Calculated properties

Crystal	Symmetry	Case	observed	Functional	Remark	Highest optical phonon frequency at Γ [1/cm]
barium vanadium nickel phosphide BaVNiP<sub>2</sub>	I-4m2, No. 119	(110) in-plane biaxial strain of +1.6%	-	SevenNet-0 (machine-learned potential)	without LO-TO splitting	315
BaIrTe	P-6m2	-	-	PET-OMat-S (machine-learned potential)	without LO-TO splitting	172
Ba<sub>2</sub>MnTeO<sub>6</sub>	Fm-3m, No. 225	(001) in-plane biaxial strain of -1.5%	-	PBE0	not the ground state; without LO-TO splitting	733
GaBr<sub>2</sub>I	C2/m, No. 12	external pressure of 4 GPa	-	r2SCAN+D3(BJ)	without LO-TO splitting	325
Zn<sub>2</sub>Hg<sub>4</sub>Se<sub>5</sub>Te	P3m1, No. 156	-	-	PET-OMAD-S (machine-learned potential)	without LO-TO splitting	215
VCu2	Immm	-	-	HSE06	without LO-TO splitting	257
beryllium cadmium oxide BeCd<sub>2</sub>O<sub>3</sub>	Imm2, No. 44	-	-	r2SCAN	without LO-TO splitting	762
indium gallium phosphide In<sub>5</sub>Ga<sub>2</sub>P<sub>7</sub>	I-4m2, No. 119	-	-	PET-OMAD-S (machine-learned potential)	without LO-TO splitting	344
zinc-blende mercury(II) telluride	-	-0.5% axial strain in the [110] direction	HgTe (zinc blende, F-43m): highest zone-centre phonon = 116 cm⁻¹ (film, 1.5 K, resonant Raman scattering)	PBEsol	without LO-TO splitting	110
HfTiAu2	P4mm	-	-	r2SCAN	without LO-TO splitting	253
zirconium tantalum carbide Zr<sub>3</sub>TaC	Pm-3m, No. 221	same cell size and shape as Ti<sub>3</sub>TaC	-	LDA+SOC	without LO-TO splitting	749
cubic antiperovskite Sr<sub>3</sub>SiO	-	-	-	PBEsol	without LO-TO splitting	284